Simulation summary

formula; space group; system; experiment; method; remark; result
Cr2Cd3Si4O14; C2, #5; -; -; PBE+U; -; net magnetic moment μ 0.26 μB per atom
GaAsP2Se6; R3, #146; -; -; r²SCAN+rVV10; without LO-TO splitting; highest Γ-point phonon frequency 471 1/cm
MoNb; Pm-3m, #221; -; -; DFT-PBEsol; -; mean atomic volume 16.3 A^3/atom
Sn2Si4CGe5; P1; -; -; PET-OMAD-S (machine-learned potential); -; formation energy 0.16 eV atom⁻¹
BaSnO3; Imma; started as Imma; BaSnO3 (Pm-3m): volume 13.87 Å³/atom (diffraction); SevenNet-l3i5 (machine-learned potential); -; mean atomic volume 14.7 A^3/atom
Si; Ia-3; at 3 GPa; Si (Fd-3m) at ambient pressure: highest zone-centre phonon 520 cm⁻¹ (Raman scattering); DFT-PBE; without LO-TO splitting; highest Γ-point phonon frequency 468 1/cm
TaNa3Se4; I-43m, #217; -; -; DFT-PBE; -; "calculated density 4.407 g/cm^3; average nearest-neighbour interatomic distance 2.672 Å; unit cell dimension a 7.527 Å; Ta-site bond length averaged over the 4 nearest neighbours 2.425 Å"
Ni4ScY3Sb4; P-43m, #215; -; -; DFT-PBEsol; -; formation energy -0.94 eV atom⁻¹